## Bi2PCl2I (#31)
SevenNet-l3i5+D3(BJ) (machine-learned potential) results
V/N: 31 Å³ per atom

## ZrS, (110)-cut slab, ~8 Å thick, outermost S replaced by O
DFT-PBE results
work function φ: 2.7 eV

## YScN2 (110) (#123), 9.5 Å slab
r2SCAN+rVV10 results
calculated energy gap: 0.5 eV

## Ga2AsBi (11-20) (#160), 6.3 Å slab
revPBE results
density of states within about 0.2 eV of the Fermi energy: 0.126 states/eV per atom

## MoAs (#194), neutral molybdenum vacancy (site 2 of 2), 32-atom supercell, Mo-rich conditions
SevenNet-l3i5 (machine-learned potential) results
ΔE_f: -0.4 eV

## Mg6SeTe5 (10-10) (#164), 7.1 Å slab
revPBE results
calculated direct gap E_g,dir: 1.127 eV

## Ti2NiSn (100) (#40), 9.1 Å slab
DFT-r2SCAN results
work function φ: 4.2 eV

## Ga6PAs3Sb2 (#1), neutral antisite gallium on the arsenic sublattice (site 3 of 3), 24-atom cell, chemical potentials of the pure elements
DFT (LDA) results
remark: doubtful: it includes the strain energy of another functional's geometry
ΔE_f: 1.2 eV

## rutile HfO2 (P42/mnm), (001) surface, 9.6 Å film
DFT-PBE results
calculated energy gap: 3.9 eV
observed: bulk HfO2 (phase not stated): band gap 5.8 eV (approximate value)

## TiReFeCo (#99), hafnium at the titanium position, dopant: Hf, 25%
DFT (LDA) results
remark: doubtful
net μ_spin per cell: 0.978 μB

## Cd (100) (#139), 13.4 Å slab
DFT-r2SCAN results
surface energy: 0.5 J m-2
observed: Cd (phase not stated): mean surface energy 0.67 J/m² (573 K)

## fluorite-type CoSi2 (Fm-3m)
DFT (LDA) results
density of states within about 0.4 eV of the Fermi energy: 0.360 states/eV per atom

## PbSi3C3Sn (Pm)
AM05 results
remark: doubtful: it includes the strain energy of another functional's geometry
E_form: 0.3 eV per atom

## high quartz (SiO2)
DFT-PBE results
E_form: -2.8 eV per atom
observed: SiO2 (alpha quartz, P3121): formation enthalpy -910.94 kJ/mol

## MgHgSeTe (#160), thallium at the mercury position, dopant: Tl, 14.3%
DFT-PBEsol results
unit-cell parameter a: 4.437 Å
c lattice constant: 21.72 Å
⟨d⟩ from the doped site to its 4 NNs: 2.922 Å
change in cell volume per atom: 1.456 %

## Al3PAs2 (#119)
DFT-PBEsol results
static k value: 11

## Sn3SSe3Te2, 2D form
rSCAN results
remark: doubtful
ionization energy: 5.8 eV

## InGa3Al2N6 (#156), manganese at the aluminum position (site 2 of 2), 1/6 substitution
DFT (LDA) results
net μ_spin per cell: 4 μB
largest local magnetic moment (spin contribution): 3.345 μB

## Y2ScGaN4 (C2/m)
PET-OMat-S (machine-learned potential) results
E_form: -1.3 eV per atom

## HfTi3 (#44)
PET-MAD-S 1.6 (machine-learned potential) results
E_form: 0.0 eV per atom

## In4AlSbAs4 (#1)
PET-OMat-S (machine-learned potential) results
modulus of rigidity (Hill average): 26.21 GPa
E_Hill: 66.60 GPa
highest Gamma-point phonon wavenumber of the calculated cell: 317.2 cm⁻¹
energy of mixing ΔE_mix (reference states: In4AlSb5 and In4AlAs5, both in space group I-4): 7.725 meV per atom

## VW2N3 (#155), neutral antisite tungsten on the vanadium sublattice, 24 atoms per supercell
DFT-r2SCAN results
density of states within about 0.4 eV of the Fermi energy: 0.488 states/eV per atom

## orthorhombic PdGe (010), 5.4 Å slab
DFT-PBEsol results
mean nearest-neighbor separation: 2.454 Å
film thickness measured between the outermost atomic centers: 3.401 Å
closest atom–atom distance: 2.450 Å

## Sc3Cu2AuSi3 (#38)
PET-OMAD-S (machine-learned potential) results
B_0: 116 GPa

## BaAl4 (I4/mmm)
DFT-PBE results
density of states within about 0.2 eV of the Fermi energy: 0.265 states/eV per atom

## Ga2AlPSb2 (#156)
DFT-PBEsol results
B_0: 59 GPa

## RuCu2Al6 (#164)
DFT-PBE results
unit-cell parameter a: 4.076 Å
c lattice constant: 10.36 Å
theoretical density: 4.348 g/cm³
mean nearest-neighbor separation: 2.508 Å
closest atom–atom distance: 2.482 Å

## Hg2SO4 (P2/c)
r2SCAN+D3(BJ) results
unit-cell parameter a: 6.336 Å
b-axis length: 4.394 Å
c lattice constant: 8.363 Å
observed: a = 6.28, b = 4.427, c = 8.367 Å (X-ray diffraction, on the paper's own axes)

## GeBiSbTe4 (#160), selenium at the tellurium position (next to 3 Bi), 1/16 substitution
DFT-r2SCAN results
remark: doubtful: it includes the strain energy of another functional's geometry
substitution energy: -0.2 eV

## Sn4SeS3 (#221)
SevenNet-0 (machine-learned potential) results
E_form: -0.4 eV per atom

## Li4SO (P4/mmm)
DFT-r2SCAN results
highest Gamma-point phonon wavenumber of the calculated cell: 663.1 cm⁻¹

## cubic InP (110) (#216), 8.3 Å slab
DFT-PBEsol results
surface energy: 0.7 J m-2
observed: surface energy 0.86 J/m² ((110) face, fracture surface energy)